Computed values

crystal, symmetry, system, theory, remark, result, measured
rutile VO2, P42/mnm, -, PET-OMAD-S (machine-learned potential), -, volume 9.5 Å³/atom, volume 9.77 Å³/atom (diffraction)
Mg2GeSiO6, R3, +2% biaxial strain in the (0001) plane, GGA-PBEsol, doubtful, energy relative to the unstrained cell 11.01 meV/atom, -
B6N5As, Cm, -, r²SCAN, doubtful, hole mass (harmonic mean over directions) 0.300 m_e, -
trigonal ZnAl2CGe, No. 156, 16 GPa, GGA-PBE, -, density 4.986 g/cm³; shortest distance from Ge to its first shell of neighbours 2.428 Å, -
hcp platinum, -, -, GGA-PBE, doubtful, density of states at the Fermi level 1.795 states/eV per atom; energy relative to the fcc structure 51.70 meV/atom, -
La2ScBiO6, Fm-3m, -, r²SCAN, doubtful: the gap is so narrow that the bands may be inverted, hole mass (harmonic mean over directions) 0.601 m_e, -
monoclinic Sn3Si2C3, No. 6, -, PBE+SOC, doubtful: it includes the strain energy of another functional's geometry, energy of formation 0.64 eV/atom, -
tetragonal LaLuAl2O6, No. 121, -, SevenNet-0 (machine-learned potential), -, volume 10.6 Å³/atom, -